DFT results

Ta2MoLi (P4/mmm)
functional: SG4
density of states within about 0.2 eV of the Fermi energy: 0.807 states/eV per atom
Fermi velocity averaged over the Fermi surface: 3.682 10⁵ m/s

ZnNi6Mo (P4/mmm, #123)
functional: MACE-MPA-0 (machine-learned potential)
volume per atom: 11.7 Å³ per atom

Hf2WTiSi4 (Pmm2)
functional: r2SCAN+SOC
density of states within about 0.2 eV of the Fermi energy: 0.530 states/eV per atom

GaAl2PAs2 (I-4m2), -2% uniaxial strain along [001]
functional: r2SCAN
a: 3.993 Å
c: 16.44 Å
D_calc: 3.858 g/cm^3
mean nearest-neighbour distance: 2.412 Å
d_min(P–first shell): 2.386 Å
longest P–X distance (X = first-shell neighbor): 2.386 Å

ordered Si1.5Ge0.5C3 (Cm, #8), +1.5% biaxial strain parallel to (100)
functional: OFR2
volume per atom: 10.5 Å³ per atom

PtAs2 (Pa-3, #205)
functional: SevenNet-l3i5 (machine-learned potential)
volume per atom: 18.6 Å³ per atom
experiment: volume 17.71 Å³/atom (diffraction)

MnSrCs2I4Br2 (I4/mmm, #139)
functional: r2SCAN
remark: doubtful
effective mass of electrons: 1.53 m_0

AuAgSc (I4mm, #107)
functional: BEEF-vdW
volume per atom: 19.3 Å³ per atom

Al2CuSe3I (Cm, #8), at a pressure of 2 GPa
functional: PBEsol
minimum optical phonon frequency ω_min at the Γ point (imaginary modes negative): 36.73 1/cm

In2Li2Se3Te (C2, #5), at the lattice parameters of Li2Ga2Se3Te
functional: HSE06
calculated lowest direct band-gap energy E_dir: 2.566 eV

Ca3Sb2S4Te2 (R-3m, #166)
functional: TPSS
remark: doubtful: it includes the strain energy of another functional's geometry
heat of formation: -1.30 eV/atom

ordered Ga0.5Al0.5N (R-3m, #166)
functional: mBEEF
calculated lowest direct band-gap energy E_dir: 3.512 eV